Calculated properties

Formula & Symmetry & Case & experiment & Functional & Remark & Calculated band gap E$_{g}$ [eV] \\
\hline
MgCdZn$_{2}$S$_{4}$ & P-42m & -1% biaxial strain in the (001) plane & - & HSE06 & - & 3.15 \\
AlSbSiSe & P3m1 & - & - & LDA & - & 0.88 \\
YIn3GaN5 & R3m & on the lattice of ScIn3GaN5 & - & r2SCAN-L & - & 0.57 \\
CdSiS$_{3}$ & R-3 & - & - & r2SCAN+D3(BJ)-ATM & - & 1.74 \\
RbKLiP & P63mc & - & - & HISS & doubtful: it relaxed to a cell whose proportions differ from the given one's by over 8% & 1.17 \\
CuPS3 & P42/mnm & at 6 GPa & CuPS3 (P42/mnm) at ambient pressure: band gap = 2.2 eV (298 K, UV-vis diffuse reflectance) & HSE06 & - & 2.07 \\
sodium metaaluminate (NaAlO$_{2}$) & I-42d & - & - & PBEsol & - & 4.04 \\
Ti$_{2}$Hf$_{2}$CN$_{3}$ & Imm2 & - & - & HSE12+SOC & - & 0.00 \\
PbSn4O9 & C2 & - & - & HSE06 & - & 3.70 \\
YCuAl & C2/m & on the lattice of YCuZn & - & vdW-DF2 & - & 0.00 \\
PbCdBr$_{2}$I$_{2}$ & C2/m & +1.12% shear strain between [010] and [001] & - & rVV10 & - & 2.08 \\
In4Se3S & R3m & at 1.5 GPa & - & HSE06+D3(BJ) & - & 1.30 \\
Be3CdZn2Se6 & P3m1 & - & - & r2SCAN & - & 1.88 \\
Ba$_{2}$SrSeO$_{6}$ & Fm-3m & - & - & r2SCAN & - & 3.32 \\
AgBiSTe & R3m & - & - & DSH & - & 1.01 \\
alpha-PbO2-type SnO2 & Pbcn & - & SnO2 (Pbcn): band gap = 3.74 eV (film, optical transmission) & HSE06 & - & 3.13 \\